{"formula": "Ba6Pb2Bi", "sg": "I4mm", "xc": "DFT (PBEsol)", "mean atomic volume [Å3/atom]": 45.1}
{"formula": "Ge3Se2Br2", "sg": "Pc", "xc": "r2SCAN+rVV10", "mean atomic volume [Å3/atom]": 25.7}
{"formula": "HfHg", "sg": "P4/mmm", "xc": "DFT (PBEsol)", "mean atomic volume [Å3/atom]": 20.1}
{"formula": "HgIn2S2", "sg": "P-3m1", "xc": "r2SCAN+rVV10", "mean atomic volume [Å3/atom]": 27.6}
{"formula": "tetragonal Pt2Si", "xc": "r2SCAN+rVV10", "mean atomic volume [Å3/atom]": 15.3, "expt.": "volume 15.49 Å³/atom (diffraction)"}
{"formula": "PaUN2", "sg": "P4/mmm", "xc": "DFT (r2SCAN)", "mean atomic volume [Å3/atom]": 14.9}
{"formula": "ReC", "sg": "P-6m2", "xc": "DFT (r2SCAN)", "mean atomic volume [Å3/atom]": 10.0}
{"formula": "AgScO2", "sg": "P63/mmc", "xc": "DFT (r2SCAN)", "mean atomic volume [Å3/atom]": 13.8}
{"formula": "NaTaTe2", "sg": "P63/mmc", "xc": "r2SCAN+rVV10", "mean atomic volume [Å3/atom]": 24.8}
{"formula": "Nb2Be2Al", "sg": "P4/mbm", "xc": "DFT (r2SCAN)", "mean atomic volume [Å3/atom]": 13.5}
{"formula": "ordered CuGaTe1.5S0.5", "sg": "Fmm2", "xc": "r2SCAN+rVV10", "mean atomic volume [Å3/atom]": 24.5}
{"formula": "tetragonal YNbO4", "xc": "r2SCAN+rVV10", "mean atomic volume [Å3/atom]": 12.2, "expt.": "YNbO4 (C2/c): volume 12.22 Å³/atom (diffraction)"}
{"formula": "Hf3Nb3H", "sg": "Pmm2", "xc": "DFT (r2SCAN)", "mean atomic volume [Å3/atom]": 17.7}
{"formula": "Y2ZnSe4", "sg": "Fd-3m", "xc": "r2SCAN+rVV10", "mean atomic volume [Å3/atom]": 26.5}
{"formula": "α-PbO2", "sg": "Pbcn", "xc": "hybrid DFT (HSE06)", "mean atomic volume [Å3/atom]": 13.5, "expt.": "volume 13.49 Å³/atom (diffraction)"}
{"formula": "Pt2Tl", "sg": "P6/mmm", "xc": "DFT (PBEsol)", "mean atomic volume [Å3/atom]": 20.4}
{"formula": "CaPdSi3", "sg": "I4mm", "xc": "DFT (PBEsol)", "mean atomic volume [Å3/atom]": 17.3}
{"formula": "Li2HF", "sg": "Pmc21", "xc": "DFT (r2SCAN)", "mean atomic volume [Å3/atom]": 10.0}
{"formula": "KBrCl4", "sg": "I4/mcm", "xc": "r2SCAN+rVV10", "mean atomic volume [Å3/atom]": 28.8}
{"formula": "CaZnGe2O6", "sg": "R3", "xc": "DFT (r2SCAN)", "mean atomic volume [Å3/atom]": 11.8, "expt.": "CaZnGe2O6 (C2/c): volume 12.01 Å³/atom (298 K, diffraction)"}
{"formula": "L12 NbZn3", "sg": "Pm-3m", "xc": "DFT (r2SCAN)", "mean atomic volume [Å3/atom]": 14.8, "expt.": "volume 15.22 Å³/atom (diffraction)"}
{"formula": "Na2ThP2", "sg": "P-3m1", "xc": "DFT (r2SCAN)", "mean atomic volume [Å3/atom]": 24.6}
{"formula": "SnI2", "sg": "I41/amd", "xc": "r2SCAN+rVV10", "mean atomic volume [Å3/atom]": 41.1}
{"formula": "fcc LaH3", "xc": "DFT (r2SCAN)", "mean atomic volume [Å3/atom]": 10.8}
{"formula": "PbPa2ZrO8", "sg": "I-4", "xc": "DFT (r2SCAN)", "mean atomic volume [Å3/atom]": 13.5}
{"formula": "RhPtPbSb", "sg": "P3m1", "xc": "DFT (r2SCAN)", "mean atomic volume [Å3/atom]": 20.6}
{"formula": "SrPdPb", "sg": "Pnma", "xc": "DFT (r2SCAN)", "mean atomic volume [Å3/atom]": 26.0}
{"formula": "CsGeH3", "sg": "Cm", "xc": "r2SCAN+rVV10", "mean atomic volume [Å3/atom]": 22.2}
{"formula": "hexagonal La2O2S", "xc": "hybrid DFT (HSE06)", "mean atomic volume [Å3/atom]": 19.7, "expt.": "volume 19.70 Å³/atom (diffraction)"}
{"formula": "Tb2MnN3", "sg": "Immm", "xc": "DFT (r2SCAN)", "mean atomic volume [Å3/atom]": 13.0}
{"formula": "Sr2AuH2I", "sg": "P4mm", "xc": "DFT (r2SCAN)", "mean atomic volume [Å3/atom]": 23.4}
{"formula": "Pd2ZnH2", "sg": "I4/mmm", "xc": "DFT (r2SCAN)", "mean atomic volume [Å3/atom]": 9.8}